Simulation summary

- Ni$_3$Cu$_3$Si$_2$ (R-3m, no. 166): DFT-PBE mean atomic volume 11.4 Å³/atom
- MgCdHgSe$_3$ (P3m1, no. 156), ε$_{biax}$ = -1.6% in the (11-20) plane: PBEsol+D3(BJ) hole effective mass m$_h$* harmonically averaged over directions 0.141 m0
- Sr2ZnMoO6 (Fm-3m), at 7.5 GPa: PET-MAD-S 1.6 (machine-learned potential) mean atomic volume 11.9 Å³/atom [measured: Sr2ZnMoO6 (I4/m) at ambient pressure: volume 12.46 Å³/atom (diffraction)]
- ZnGaAlSe$_4$ (I-4, no. 82), under 0.5 GPa pressure: HSE06@PBE calculated band-gap energy 2.92 eV
- NaMn$_6$TlO$_{12}$ (P2, no. 3): PBE+U magnetic moment per atom 1.00 μB per atom
- CrB-type ScSi: DFT-r2SCAN N(E) within ~0.2 eV of E$_F$ 0.479 states/eV per atom, average v$_F$ 4.588 10⁵ m/s, melting temperature T$_m$ 2114 K [measured: melting point 1785 °C, or 2058 K (possibly incongruent)]
- Ga3AlN3Sb (P3m1): PET-OMAD-S (machine-learned potential) lowest optical phonon frequency at Γ (imaginary shown as negative) 24.97 cm-1
- TiRu$_2$IrO$_8$ (P2/m, no. 10): DFT-PBE minimum first-shell distance around Ru 1.962 angstrom, longest Ru–neighbour distance in the first coordination sphere 1.999 angstrom
- fcc Pt, under 6 GPa pressure: EAM (force field) mean atomic volume 14.8 Å³/atom [measured: Pt (Fm-3m) at ambient pressure: volume 15.08 Å³/atom (diffraction)]
- GaB$_{12}$C$_2$ (R-3m, no. 166), +2.4% uniaxial deformation along [0001]: DFT-PBEsol (remark: doubtful: the average over energy may be far from the value at the Fermi level itself, and can even change the other way) N(E) within ~0.4 eV of E$_F$ 0.128 states/eV per atom
- LaFe2P2 (I4/mmm), at 2.5 GPa: DFT-PBEsol mean atomic volume 15.0 Å³/atom
- ZrNbC (P2/m, no. 10): PET-OMat-S (machine-learned potential) mean atomic volume 15.7 Å³/atom
- SrCaScGeO$_6$ (F-43m, no. 216): DFT-PBEsol formation energy per atom -2.66 eV atom⁻¹
- β-MoGe$_2$ (I4/mmm, no. 139), ε$_{biax}$ = +1% in the (001) plane: DFT-PBEsol mean atomic volume 15.1 Å³/atom [measured: unstrained MoGe2 (Pnma): volume 15.65 Å³/atom (diffraction)]
- Cs$_3$TaO$_8$ (I-42m, no. 121): SevenNet-l3i5+D3(BJ) (machine-learned potential) formation energy per atom -1.50 eV atom⁻¹
- In$_3$Cu$_5$O$_4$ (C2, no. 5): DFT-PBEsol (remark: without LO-TO splitting) highest-frequency Γ mode without LO–TO splitting 659 cm-1
- In$_2$Al$_2$N$_3$Sb (P3m1, no. 156), under 1 GPa pressure: DFT (LDA) mean atomic volume 15.8 Å³/atom
- Na$_3$CaLuSe$_4$ (P-43m, no. 215): DFT-PBEsol K$_0$ 37 GPa
- TiS2, sheet: RPBE (remark: doubtful) lowest optical phonon frequency at Γ (imaginary shown as negative) 85.20 cm-1
- Mn$_3$Ni$_2$Si (Fd-3m, no. 227), ε$_{biax}$ = +1% in the (001) plane: DFT-PBEsol mean atomic volume 12.3 Å³/atom
- Mg2HfSiO6 (R3), +2.4% uniaxial strain along [0001], other dimensions held: DFT-PBE strain energy 3.918 meV per atom, axial stress under uniaxial loading (tensile positive) 5.413 GPa
- Y$_6$TaNbO$_{14}$ (C2/m, no. 12): DFT-r2SCAN hole effective mass m$_h$* harmonically averaged over directions 1.765 m0
- Si$_2$GeO$_6$ (C2, no. 5), +1.6% biaxial strain in (010), no Poisson relaxation: rigid-ion Morse (force field) (remark: without LO-TO splitting) highest-frequency Γ mode without LO–TO splitting 1051 cm-1
- Ba$_2$Hf$_2$P$_3$I$_3$ (P-6m2, no. 187): DFT-PBE mean atomic volume 33.5 Å³/atom
- B2 TiRu: BLYP N(E) within ~0.2 eV of E$_F$ 0.293 states/eV per atom, average v$_F$ 6.159 10⁵ m/s
- Ru$_5$Co$_3$Ni$_2$ (Cmmm, no. 65): revPBE density of states at the Fermi level 1.224 states/eV per atom, spin polarisation near the Fermi level -5.80 %, largest local magnetic moment (spin contribution) 1.108 Bohr magnetons
- NbS$_2$, 2D sheet: LDA (VWN) N(E) within ~0.2 eV of E$_F$ 0.847 states/eV per atom
- SnMoSTe$_3$ (P3m1, no. 156): rev-vdW-DF2 mean atomic volume 26.3 Å³/atom
- Li$_4$TeSeO$_8$ (Amm2, no. 38), ε$_{biax}$ = -3% in the (001) plane: HSE06@PBE calculated minimum direct energy gap 4.299 eV
- cubic perovskite CsCdF₃ (Pm3̄m), +2% [110] uniaxial strain: DFT-PBEsol lowest optical phonon frequency at Γ (imaginary shown as negative) 70.34 cm-1
- SnGe$_3$Se$_2$Te$_2$ (C2/m, no. 12): DFT-PBEsol mean atomic volume 24.9 Å³/atom
- Sc3Al2N5 (C2/m), +0.75% uniaxial strain along [100]: PET-OMAD-S (machine-learned potential) mean atomic volume 10.1 Å³/atom